1. Ho4O5Cl2 (R-3m): r²SCAN+D4 atomic volume 16.2 Å³ per atom
2. CaGeP2S6 (P21): r²SCAN+rVV10 atomic volume 21.8 Å³ per atom
3. FePS (P21/c): DFT-r2SCAN atomic volume 13.2 Å³ per atom
4. boron nitride (P63/mmc): r²SCAN+D4 atomic volume 9.6 Å³ per atom; vs experiment: volume 9.04 Å³/atom (diffraction)
5. Cs2TeI4 (P4/mmm): r²SCAN+rVV10 atomic volume 51.0 Å³ per atom
6. CuZnSe2 (I-42d): DFT-r2SCAN atomic volume 21.4 Å³ per atom
7. KNO (P-1): DFT-r2SCAN atomic volume 15.8 Å³ per atom
8. LiZr2Ni3Bi3 (Imm2): r²SCAN+rVV10 atomic volume 19.5 Å³ per atom
9. Cs2OsO4 (P21/c): DFT-r2SCAN atomic volume 23.2 Å³ per atom
10. Pt5HgSe (P4/mmm): r²SCAN+rVV10 atomic volume 16.7 Å³ per atom
11. LuBeF5 (P4/n): DFT-r2SCAN atomic volume 13.6 Å³ per atom
12. Na2Sn2O3 (P1): DFT-r2SCAN atomic volume 17.7 Å³ per atom
13. half-Heusler HfRuSb: DFT-r2SCAN atomic volume 20.7 Å³ per atom
14. Li2PdBi (F-43m): DFT-r2SCAN atomic volume 17.3 Å³ per atom
15. CsAu(IO3)4 (P1): DFT-r2SCAN atomic volume 18.0 Å³ per atom; vs experiment: CsAu(IO3)4 (C2): volume 17.16 Å³/atom (293 K, diffraction)
16. Rb6Ca5In4Cl20 (P1): r²SCAN+rVV10 atomic volume 32.3 Å³ per atom
17. NaPd2 (P63/mmc): DFT-r2SCAN atomic volume 17.8 Å³ per atom
18. Ca3SiO (P63/mmc): DFT-HSE06 atomic volume 21.0 Å³ per atom; vs experiment: Ca3SiO (Pnma): volume 20.98 Å³/atom (diffraction)
19. TlPd3O4 (Fm-3m): DFT-r2SCAN atomic volume 13.9 Å³ per atom
20. SbAsTe3 (P3m1): optB86b-vdW atomic volume 30.9 Å³ per atom
21. SrSn4Te5 (I4/m): r²SCAN+rVV10 atomic volume 33.0 Å³ per atom
22. RbCu2Si (P-6m2): DFT-r2SCAN atomic volume 23.4 Å³ per atom
23. LiSrBi2Br (Cmcm): r²SCAN+rVV10 atomic volume 29.8 Å³ per atom
24. K2RuONI5 (Pnma): r²SCAN+rVV10 atomic volume 32.6 Å³ per atom